Calculated properties

According to PET-MAD-S 1.6 (machine-learned potential), magnesium tin nitride in R3m, No. 160 (constrained to the MgGeN2 lattice) (remark: without LO-TO splitting) has an ω_max(Γ) of 806 1/cm.
According to r2SCAN+rVV10, cubic perovskite CsCaCl3 in Pm-3m (remark: without LO-TO splitting) has an ω_max(Γ) of 283 1/cm.
At the PET-MAD-S 1.6 (machine-learned potential) level, Hf2Mo2CN3 in R-3m (remark: without LO-TO splitting) shows an ω_max(Γ) of 626 1/cm.
According to PET-OMat-S (machine-learned potential), HfW2Si6 in C2/m (remark: without LO-TO splitting) has an ω_max(Γ) of 393 1/cm.
According to SevenNet-0 (machine-learned potential), Ba2TiNbS6 in P-3m1, No. 164 (remark: without LO-TO splitting) has an ω_max(Γ) of 353 1/cm.
According to PBE, Sr2HfSnO6 in C2/m, No. 12 (remark: without LO-TO splitting) has an ω_max(Γ) of 757 1/cm.
At the PET-MAD-S 1.6 (machine-learned potential) level, cubic molybdenum monocarbide (remark: without LO-TO splitting) shows an ω_max(Γ) of 342 1/cm.
At the PBE+D3(BJ) level, Janus SnSSe (+1.5% (0001) biaxial strain, out-of-plane dimension fixed) (remark: without LO-TO splitting) shows an ω_max(Γ) of 297 1/cm.
According to PBE+D3(BJ), Bi2O2Se in I4/mmm (+4.5% uniaxial strain along [001], other dimensions held) (remark: without LO-TO splitting) has an ω_max(Γ) of 432 1/cm.
At the SevenNet-0 (machine-learned potential) level, Pb2CdWO6 in Imm2, No. 44 (remark: without LO-TO splitting) shows an ω_max(Γ) of 790 1/cm.
At the r2SCAN+rVV10 level, rocksalt hafnium carbide in Fm-3m, No. 225 (remark: without LO-TO splitting) shows an ω_max(Γ) of 427 1/cm.
Measurements on WSSe (Janus 2H-type monolayer, P3m1) find a highest zone-centre phonon of 420 cm⁻¹ (monolayer, 298 K, Raman). According to GFN1-xTB (tight binding), WSSe in P-6m2, No. 187 (remark: without LO-TO splitting) has an ω_max(Γ) of 439 1/cm.
At the PBEsol level, GaAl2 in I4/mmm, No. 139 (at a pressure of 4 GPa) (remark: without LO-TO splitting) shows an ω_max(Γ) of 304 1/cm.
According to PBE+D3(BJ), WMoS2Se2 in R3m, No. 160 (at a pressure of 1 GPa) (remark: without LO-TO splitting) has an ω_max(Γ) of 443 1/cm.
According to PBEsol, RuCoAl2 in P4/mmm, No. 123 ([110], [001] shear strain component = +4.5%) (remark: without LO-TO splitting) has an ω_max(Γ) of 392 1/cm.
Experiment gives WS2 (P63/mmc) a highest zone-centre phonon of 438 cm⁻¹ (at 300 K, by infrared reflectance, on a pressed pellet). At the r2SCAN+rVV10 level, 2H-tungsten disulfide in P63/mmc, No. 194 (remark: without LO-TO splitting) shows an ω_max(Γ) of 441 1/cm.
According to PET-OMAD-S (machine-learned potential), TaNbN2 in P-6m2, No. 187 (remark: without LO-TO splitting) has an ω_max(Γ) of 662 1/cm.
According to SCAN, HfSnO4 in Cmmm (-1.5% uniaxial strain along [010]) (remark: without LO-TO splitting) has an ω_max(Γ) of 811 1/cm.
According to PBE, ZrMoN2 in P-3m1, No. 164 (remark: without LO-TO splitting) has an ω_max(Γ) of 540 1/cm.
Experimentally, MgO (Fm-3m) has a highest zone-centre phonon of 401 cm⁻¹ (rocksalt, powder, IR absorption). At the PBEsol+D3(BJ) level, magnesium oxide (remark: without LO-TO splitting) shows an ω_max(Γ) of 413 1/cm.
According to SevenNet-l3i5 (machine-learned potential), MnVAsBi in P3m1, No. 156 (remark: without LO-TO splitting) has an ω_max(Γ) of 254 1/cm.
At the PET-OMat-S (machine-learned potential) level, LiCdAsO4 in I-4 (remark: without LO-TO splitting) shows an ω_max(Γ) of 762 1/cm.
According to PBE, Al2NP in P3m1, No. 156 (remark: without LO-TO splitting) has an ω_max(Γ) of 632 1/cm.
According to optB88-vdW, Sn2GeSeTe2 in P-3m1, No. 164 (remark: without LO-TO splitting) has an ω_max(Γ) of 148 1/cm.